crystal; space group; system; observed; functional; volume [Å³/atom]
RbAu5; P6/mmm; -; volume 21.29 Å³/atom (diffraction); DFT (PBEsol); 21.3
tetragonal FeCdO2; P4/mmm; at 3 GPa; -; DFT (PBEsol); 11.2
cubic Laves phase V2Zr; -; -; volume 17.23 Å³/atom (diffraction); r2SCAN meta-GGA; 16.4
tetragonal AsGa2AlN4; P-4m2; -; -; DFT (PBE); 12.7
tetragonal ordered Hf0.75Zr0.25Se2; P-42m; -; -; SevenNet-0 (machine-learned potential); 23.6
hexagonal CdS; P63mc; -; CdS (F-43m): volume 24.81 Å³/atom (diffraction); DFT (PBE); 26.0
B2 AgMg; -; -; volume 17.64 Å³/atom (diffraction); DFT (PBEsol); 17.7
tetragonal CuCdO2; P4/mmm; -; -; RPBE; 12.3